[PBEsol] tetragonal MnFePt2 [I-4m2, #119] (remark: not the ground state): N(E) within ~0.2 eV of E_F = 0.821 states/eV per atom, ⟨v_F⟩ = 2.995 10⁵ m/s, spin polarization near the Fermi level = -20.73 %, largest atomic spin magnetic moment = 3.466 μ_B
[vdW-DF-C09] SrSbSe2F, sheet (remark: doubtful: the gap is so narrow that the bands may be crossed or inverted): theoretical bandgap = 0.12 eV
[HSE06] tetragonal Cs3RbPt2Cl12 [P-4m2, #115], shear strain of +4.5% between the [001] and [100] directions: theoretical bandgap = 3.42 eV
[GFN1-xTB (tight binding)] hexagonal NbWMo2Se8 [P-6m2, #187], +0.75% [1-100] uniaxial strain (remark: doubtful: it relaxed to a cell whose proportions differ from the given one's by over 8%): theoretical bandgap = 0.00 eV
[PBEsol] monoclinic Si2GeO6 [C2, #5], ε_biax = -3% in the (001) plane, all other strains zero: energy relative to the unstrained structure = 7.344 meV/atom, ⟨σ_∥⟩ (tension positive) = -2.865 GPa
[PBE] trigonal In5AlN6 [P3m1, #156], +0.75% isotropic strain within the (0001) plane: a-axis length = 3.523 angstrom, unit-cell parameter c = 16.99 angstrom, theoretical density = 6.227 g/cm^3, mean NN distance = 2.111 angstrom, shortest Al–neighbor distance in the first coordination shell = 1.884 angstrom, longest Al bond length in the first coordination shell = 2.094 angstrom
[rVV10] tetragonal CdGePb2O4 [I4mm, #107]: average volume per atom = 18.5 Å^3/atom
[HSE06] cubic Sr2CaMoO6 [Fm-3m, #225]: theoretical lowest direct band-gap energy E_dir = 3.495 eV; vs measured: Sr2CaMoO6 (P21/c): band gap = 2.7 eV (powder, diffuse reflectance)
[EAM (force field)] tetragonal Al3FeCo2Ni2 [I4mm, #107], -0.8% [100] uniaxial strain: average volume per atom = 12.7 Å^3/atom
[AM05] L12 PtFe3: N(E) within ~0.2 eV of E_F = 1.128 states/eV per atom, ⟨v_F⟩ = 3.109 10⁵ m/s, spin polarization near the Fermi level = -60.67 %, largest atomic spin magnetic moment = 2.763 μ_B; vs measured: ordered moment = 2.7 μB (for Fe)
[PBE] Ti2Cr2FeSb2 [I4/m]: theoretical gap between occupied and unoccupied bands at the sampled k-points (may overestimate the band gap, reported as 0 below 0.1 eV) = 0.00 eV
[vdW-DF-C09] hexagonal Ru6AgNi [P-6m2, #187] (remark: doubtful: it includes the strain energy of another functional's geometry): ΔE_f = 0.38 eV/atom
[LDA] Pt [Fm-3m]: elastic stiffness c44 = 80.47 GPa; vs measured: C44 = 76.5 GPa (fcc)
[MACE-MPA-0 (machine-learned potential)] orthorhombic Co4NiSi10 [Immm, #71], +1.6% isotropic strain within the (001) plane: average volume per atom = 13.3 Å^3/atom
[PBE] Mn3Cu7Sb3 [P63/m]: a-axis length = 10.29 angstrom, unit-cell parameter c = 4.271 angstrom
[PBEsol] Sn2SiGeO8 [P1], +1.6% biaxial strain in the (010) plane: energy relative to the unstrained structure = 1.343 meV/atom, ⟨σ_∥⟩ (tension positive) = 0.752 GPa